We ran HSE06 on zinc-blende GeSi [F-43m] (+1% biaxial strain in the (001) plane, other dimensions held) and found that its theoretical E$_{g}$ (direct) is 2.358 eV. We ran r2SCAN on gallium aluminum phosphide (GaAl$_{2}$P$_{3}$) [P3m1] and found that its theoretical E$_{g}$ (direct) is 2.542 eV. We ran PBEsol on rutile SnO2 [P42/mnm] and found that its theoretical E$_{g}$ (direct) is 0.837 eV. Experiment gives it a band gap of 3.6 eV (tetragonal). We ran HSE06@PBE on Al2BAs3 [P3m1] (+1.2% shear strain between [1-100] and [0001]) and found that its theoretical E$_{g}$ (direct) is 1.136 eV. We ran GW (G0W0@PBE) on scandium aluminum nitride (ScAlN$_{2}$) [R-3m] and found that its theoretical E$_{g}$ (direct) is 3.849 eV. We ran HSE06@PBE on C$_{2}$HfSi [R3m] (+1% biaxial strain in the (0001) plane) and found that its theoretical E$_{g}$ (direct) is 2.160 eV. We ran HSE06@PBE on cubic ClCsO$_{4}$ and found that its theoretical E$_{g}$ (direct) is 7.481 eV. When potassium yttrium oxide (KYO$_{2}$) [R-3m] is calculated with PBE0@PBE, the theoretical E$_{g}$ (direct) is 6.758 eV. We ran AM05 on cubic F$_{3}$Sc and found that its theoretical E$_{g}$ (direct) is 6.708 eV. When zinc-blende BN (at 4 GPa) is calculated with GW (G0W0@PBE), the theoretical E$_{g}$ (direct) is 11.10 eV. Measurements on BN (hexagonal (layered), P63/mmc) find a smallest direct gap of 6.42 eV (film, 300 K, photocurrent excitation spectroscopy). When wurtzite CSi (at 10 GPa) is calculated with PBE0, the theoretical E$_{g}$ (direct) is 5.958 eV. Experiment gives CSi (cubic, F-43m) at ambient pressure a smallest direct gap of 6.0 eV (300 K). We ran PBEsol on half-Heusler ScNiSb [F-43m] (at 7.5 GPa) and found that its theoretical E$_{g}$ (direct) is 1.420 eV. We ran HSE06@PBE on BLiO$_{2}$ [I-42d] (+1.5% biaxial strain in the (001) plane, other dimensions held) and found that its theoretical E$_{g}$ (direct) is 9.290 eV. As measured, unstrained BLiO2 (P21/c) has an optical gap of 7.56 eV (vacuum-UV transmission cutoff). When Li3Sb [Fm-3m] is calculated with LDA (VWN), the theoretical E$_{g}$ (direct) is 2.289 eV. Experiment gives Li3Sb (Fm-3m) a smallest direct gap of 3.1 eV (film, optical). When zinc-blende AlAs [F-43m] (on the lattice of GaAs) is calculated with HSE06@PBE, the theoretical E$_{g}$ (direct) is 2.733 eV. When unstrained AlAs (zincblende, F-43m) is measured, the smallest direct gap is 2.95 eV (300 K). We ran HSE06@PBE on CCdN$_{2}$ [R-3m] (at 20 GPa) and found that its theoretical E$_{g}$ (direct) is 4.121 eV. When antifluorite K$_{2}$Se [Fm-3m] (on the lattice of K2S) is calculated with HSE06@PBE, the theoretical E$_{g}$ (direct) is 3.441 eV. When chalcopyrite AgAlSe$_{2}$ [I-42d] is calculated with PBE+D3(BJ), the theoretical E$_{g}$ (direct) is 1.415 eV. When it is measured, the band gap is 2.55 eV (chalcopyrite). We ran HSEsol on gallium aluminum nitride (GaAlN$_{2}$) [P3m1] and found that its theoretical E$_{g}$ (direct) is 4.163 eV. We ran r2SCAN on ceria (CeO$_{2}$) (+2% biaxial strain in the (001) plane, other dimensions held) and found that its theoretical E$_{g}$ (direct) is 2.089 eV. In the lab, unstrained CeO2 (cubic fluorite, Fm-3m) shows a smallest direct gap of 3.27 eV (powder, UV-vis absorption). We ran HSE06@PBE on cadmium telluride (CdTe) and found that its theoretical E$_{g}$ (direct) is 1.497 eV. In experiments on CdTe (F-43m), the band gap is 1.44 eV (298 K). When zinc-blende ZnS [F-43m] (+4.5% shear strain between [001] and [110]) is calculated with GW (G0W0@PBE), the theoretical E$_{g}$ (direct) is 3.225 eV. When unstrained ZnS (β, F-43m) is measured, the band gap is 3.6 eV (0 K). We ran r2SCAN on NaCl-type CaSe and found that its theoretical E$_{g}$ (direct) is 3.480 eV. In the lab, it shows a smallest direct gap of 4.9 eV (at an unstated temperature). We ran PBE on antifluorite Be$_{2}$C (-1.5% biaxial strain in the (001) plane) and found that its theoretical E$_{g}$ (direct) is 4.078 eV. We ran PBE+D3(BJ) on Al$_{2}$PSb [P3m1] (-4.5% biaxial strain in the (0001) plane) (remark: doubtful: the gap is so narrow that the bands may be crossed or inverted) and found that its theoretical E$_{g}$ (direct) is 0.454 eV. We ran HSE06@PBE on magnesium zinc oxide (MgZnO$_{2}$) [P3m1] and found that its theoretical E$_{g}$ (direct) is 3.592 eV. In the lab, MgZnO2 (alloy, P63mc) shows a band gap of 4.5 eV (film). We ran PBEsol on zinc-blende GaP [F-43m] and found that its theoretical E$_{g}$ (direct) is 1.787 eV. Measurements on it find a smallest direct gap of 2.78 eV (E0 end point of the alloy series). We ran PBEsol on cadmium zinc sulfide (Cd$_{2}$ZnS$_{3}$) [Imm2] and found that its theoretical E$_{g}$ (direct) is 1.226 eV. We ran GW (G0W0@PBE) on rhombohedral KNbO$_{3}$ [R3m] (at 4 GPa) and found that its theoretical E$_{g}$ (direct) is 4.057 eV. When GaAl2P2As [P3m1] (+3% biaxial strain in the (0001) plane, other dimensions held) is calculated with PBE0, the theoretical E$_{g}$ (direct) is 2.568 eV. We ran r2SCAN on rock-salt MgSe and found that its theoretical E$_{g}$ (direct) is 3.443 eV. Measurements on MgSe (zincblende, F-43m) find a band gap of 4.0 eV. When HgBr2 [R-3m] is calculated with HSE06, the theoretical E$_{g}$ (direct) is 2.531 eV. When HgBr2 (Cmc21) is measured, the band gap is 3.3 eV.